First-principles data

According to RPBE, wurtzite ZnSe (P63mc) has an electron effective mass m* of 0.11 mₑ. When ZnSe (F-43m) is measured, the electron mass is 0.16 m_e (298 K, density-of-states). At the PET-OMAD-S (machine-learned potential) level, CdZnTe2 (P3m1) shows a VRH shear modulus G of 17.26 GPa, a Young's modulus (Voigt–Reuss–Hill average) of 45.66 GPa, an elastic tensor component C11 of 64.52 GPa, an elastic tensor component C12 of 33.59 GPa, an elastic tensor component C13 of 26.45 GPa and an elastic tensor component C33 of 85.59 GPa. According to LDA, tetragonal CNTaTi (P4/mmm) has a min. optical phonon freq. at Γ (imag. as negative) of 222.1 cm⁻¹. At the GGA-PBEsol level, rock-salt caesium bromide shows a computed direct gap E_g,dir of 4.345 eV. In the lab, CsBr (Pm-3m) shows a band gap of 7.3 eV. According to LDA, tetragonal Mo₂O₈PbSr (I4̄) has an electron effective mass m* of 1.68 mₑ. According to GGA-PBE, cubic AgCu₃I₄ (P4̄3m) has a bulk modulus B_0 of 35 GPa. At the GGA-PBE level, hcp Zn (P63/mmc) shows a density of states within about 0.2 eV of the Fermi energy of 0.184 states/eV per atom and a mean Fermi speed of 15.03 10⁵ m/s. According to GGA-PBEsol, L12 AlZr₃ (at a pressure of 4 GPa) has a λ of 0.399 and an electron mean free path at room temperature of 5.094 nm.